## AgCu [P3m1, trigonal], -0.75% isotropic strain within the (11-20) plane
PET-OMAD-S (machine-learned potential) results
volume: 14 Å³ per atom

## MoRe [Pm-3m], at 16 GPa
MACE-MPA-0 (machine-learned potential) results
volume: 15 Å³ per atom

## ZrPb3 [I4/mmm, tetragonal]
DFT-PBE results
volume: 27 Å³ per atom

## Ca2Ta2O7 [Fd-3m, cubic]
DFT-PBEsol results
volume: 13 Å³ per atom
experiment: volume = 12.67 Å³/atom (diffraction)